compound; symmetry; case; experimental value; functional; remark; result
Na3K3B2S6; P-1; B_{S}^{0} defect (site 1 of 3), simulation box of 28 atoms; -; GGA-PBEsol; -; "average outward displacement of the defect's nearest neighbors 0.226 Å; max. displacement of host atoms 0.855 Å"
Fe4Ni; C2/m; (100) surface, 5.7 Å film; -; GGA-PBEsol; -; surface energy σ 3.19 J/m^2
Sb4SSe2Te3; Cm; -; -; PET-OMat-S+D3(BJ) (machine-learned potential); -; K_0 34 GPa
TaNbW2; P2/m; neutral Nb-on-W antisite, 32-atom cell; -; DFT-LDA; -; N(E) within ~0.4 eV of E_F 0.680 states/eV per atom
orthorhombic GeS; Pnma; -; a = 10.494, b = 3.642, c = 4.305 Å (orthorhombic layered, single crystal, 300 K, single-crystal XRD, on the paper's own axes); r2SCAN+rVV10; -; "a-axis length 10.61 Å; length of lattice vector b 3.602 Å; unit-cell edge length c 4.437 Å"
AlAgCl4; C2/m; -; -; PET-OMat-S+D3(BJ) (machine-learned potential); -; "modulus of rigidity (Hill average) 7.94 GPa; Young's modulus (Voigt–Reuss–Hill average) 21.16 GPa; polycrystalline Poisson's ratio ν (Hill average) 0.332"
ZnSe; I-4m2; P substituting for Se, under -1% of biaxial strain in the (001) plane, 1 in 16; -; GGA-PBE; -; "a-axis length 4.012 Å; unit-cell edge length c 5.750 Å; mean dopant-site bond length (CN = 4) 2.322 Å; relative variation of the volume per atom -0.643 %"
AuAgZn2; Fm-3m; neutral Zn vacancy, 32-atom cell, from the pure elements; -; BLYP; doubtful: it includes the strain energy of another functional's geometry; E_f -0.09 eV
In4AlAs5; R3m; (11-20) surface, 8.5 Å film; -; GGA-PBEsol; -; "mean nearest-neighbour (NN) spacing 2.568 Å; film thickness measured between the outermost atomic centers 7.090 Å; minimum distance between any two atoms 2.436 Å"
Nb3TaP4; C2; -; -; GGA-PBE; -; energy of mixing ΔE_mix (reference states: NbP and TaP, both in space group I41md) -0.500 meV per atom
Ge2Si3; P-1; V_{Si}^{0} defect (site 3 of 3), 30-atom cell, Ge-rich growth conditions; -; AM05; doubtful: it includes the strain energy of another functional's geometry; E_f 2.93 eV
Pt3S2Se4; P3m1; Sb substituting for S (site 1 of 2), 1 in 8; -; r2SCAN+D3(BJ); -; "a-axis length 3.700 Å; unit-cell edge length c 15.16 Å; mean dopant-site bond length (CN = 3) 2.637 Å; relative variation of the volume per atom -0.758 %"